Task: estimate the PBEsol result for Cs2NaAsBr6 (space group Fm-3m).
Answer: a 11.00 angstrom

Q: What does PBEsol give for a film with its surfaces parallel to the (010) planes of Al2GaNiPd2Hf3 (~12 Å slab cut parallel to the {10-10} planes of the hexagonal parent structure)?
A: The a is 3.425 angstrom, the b-axis lattice constant is 7.068 angstrom, the mean nearest-neighbour distance is 2.588 angstrom and the thickness d from the bottommost to the topmost atom is 10.51 angstrom.

Task: estimate the r2SCAN+D3(BJ) result for substitutional bismuth on the silicon site (Bi_Si) in SiSSe (space group C2/m) (1 out of 12).
Answer: a 11.43 angstrom, b-axis lattice constant 5.791 angstrom, length of lattice vector c 5.531 angstrom, mean distance between the dopant and its 4 nearest neighbours 2.665 angstrom and relative change in volume per atom 1.968 %

Task: estimate the r2SCAN result for substitutional boron on the carbon site (B_C) in Si5C (space group P-3m1) (1 out of 6).
Answer: a 3.595 angstrom, length of lattice vector c 18.03 angstrom, mean distance between the dopant and its 4 nearest neighbours 2.134 angstrom and relative change in volume per atom 0.422 %

Task: estimate the r2SCAN result for cotunnite HfO2.
Answer: a 5.518 angstrom, b-axis lattice constant 3.300 angstrom, length of lattice vector c 6.438 angstrom, ρ_calc 11.93 g/cc, mean nearest-neighbour distance 2.128 angstrom and average distance from Hf to its 9 nearest neighbors 2.253 angstrom
In experiments on HfO2 (tetragonal, P42/nmc), the density is 10.1 g/cm³.

Task: estimate the r2SCAN result for NaGeCl3 (space group R3c).
Answer: a 7.145 angstrom and length of lattice vector c 19.95 angstrom

Q: What does r2SCAN give for CrIrSc2O8 (space group Cmmm)?
A: The a is 6.464 angstrom, the b-axis lattice constant is 6.658 angstrom and the length of lattice vector c is 6.170 angstrom.

Q: What does r2SCAN give for ZrSi2-type HfGe2?
A: The a is 3.787 angstrom, the b-axis lattice constant is 15.05 angstrom, the length of lattice vector c is 3.746 angstrom, the ρ_calc is 10.07 g/cc, the mean nearest-neighbour distance is 2.668 angstrom and the min. internuclear distance is 2.583 angstrom.
When HfGe2 (Cmcm) is measured, a = 3.793 Å (polycrystal, powder X-ray diffraction, on the paper's own axes).

Task: estimate the HSE06 result for substitutional phosphorus on the sulfur site (P_S) in LaSF (space group P4/nmm) (1 out of 8).
Answer: a 4.044 angstrom, length of lattice vector c 7.031 angstrom, mean distance between the dopant and its 13 nearest neighbours 3.220 angstrom and relative change in volume per atom 0.890 %

Task: estimate the r2SCAN result for substitutional phosphorus on the sulfur site (P_S) (next to 2 La and 4 Y) in Y5La3S8 (space group R-3m) (1 out of 16).
Answer: a 7.991 angstrom, length of lattice vector c 19.84 angstrom, mean distance between the dopant and its 6 nearest neighbours 2.799 angstrom and relative change in volume per atom 0.621 %

Q: What does r2SCAN give for InCuGeO4 (space group Cc)?
A: The a is 6.556 angstrom, the b-axis lattice constant is 10.32 angstrom and the length of lattice vector c is 6.203 angstrom.

Q: What does r2SCAN give for substitutional strontium on the barium site (Sr_Ba) in Ag4LaCa2Ba (space group R-3m) (1 out of 4)?
A: The a is 5.368 angstrom, the length of lattice vector c is 26.71 angstrom, the mean distance between the dopant and its 14 nearest neighbours is 3.533 angstrom and the relative change in volume per atom is -1.254 %.